Simulation summary

When Y3IrPt2Sn3 (P-62m) is calculated with r²SCAN, the volume is 21 Å³ per atom. When monoclinic NiLaF7 (P21, monoclinic) is calculated with r2SCAN+U, the volume is 14 Å³ per atom. When Ba3MgAl8 (Pmm2) is calculated with r²SCAN, the volume is 26 Å³ per atom. We ran GGA-PBEsol on hexagonal Co2YPrI (P-6m2, hexagonal) and found that its volume is 23 Å³ per atom. We ran r²SCAN on hexagonal PbAgLu (P-62m, hexagonal) and found that its volume is 24 Å³ per atom. When hexagonal AuBaSb (P63/mmc, hexagonal) is calculated with GGA-PBE, the volume is 32 Å³ per atom. Measurements on AuBaSb (P63/mmc) find a volume of 30.26 Å³/atom (293 K, diffraction). When CaS (F-43m) is calculated with r²SCAN, the volume is 31 Å³ per atom. Experiment gives CaS (Fm-3m) a volume of 23.03 Å³/atom (diffraction). We ran r²SCAN on BaMo3B3 (Pm-3n) and found that its volume is 16 Å³ per atom. When Ca2ScNbO6 (R3) is calculated with r²SCAN, the volume is 12 Å³ per atom. When KLiBi2O6 (P-31m) is calculated with HSE06+D3, the volume is 16 Å³ per atom. We ran r²SCAN on monoclinic Rb6Cs2Sb2O9 (C2/m, monoclinic) and found that its volume is 24 Å³ per atom. When cubic ThGe (Fm-3m, cubic) is calculated with r²SCAN, the volume is 28 Å³ per atom. Experimentally, it has a volume of 27.72 Å³/atom (diffraction). When tetragonal BiAuCa (P4/nmm, tetragonal) is calculated with r2SCAN+rVV10, the volume is 27 Å³ per atom. As measured, BiAuCa (F-43m) has a volume of 26.80 Å³/atom (diffraction). We ran GGA-PBE on cubic Al4CuNi3 (Im-3m, cubic) and found that its volume is 12 Å³ per atom. When rhombohedral PtBa2 (R-3m, rhombohedral) is calculated with r2SCAN+rVV10, the volume is 44 Å³ per atom. We ran r2SCAN+rVV10 on KLuSnO4 (Pmc21) and found that its volume is 13 Å³ per atom. When BaScGe (I4/mmm) is calculated with GGA-PBE, the volume is 31 Å³ per atom. We ran r²SCAN on CsAlSiO4 (P63) and found that its volume is 16 Å³ per atom. Measurements on CsAlSiO4 (Pna21) find a volume of 16.22 Å³/atom (diffraction). We ran vdW-DF3-opt2 on trigonal La2TeBr2 (P-3m1, trigonal) and found that its volume is 34 Å³ per atom. When tetragonal IrBaLi (P4/nmm, tetragonal) is calculated with r2SCAN+rVV10, the volume is 22 Å³ per atom. When triclinic ThPbF8 (P-1, triclinic) is calculated with r2SCAN+rVV10, the volume is 14 Å³ per atom. We ran r²SCAN on monoclinic Sr3H10B2F2 (C2/m, monoclinic) and found that its volume is 11 Å³ per atom. When trigonal Al2TeO6 (P-31m, trigonal) is calculated with r2SCAN+rVV10, the volume is 9 Å³ per atom. When orthorhombic GaTi2Zr (Cmcm, orthorhombic) is calculated with r²SCAN, the volume is 18 Å³ per atom.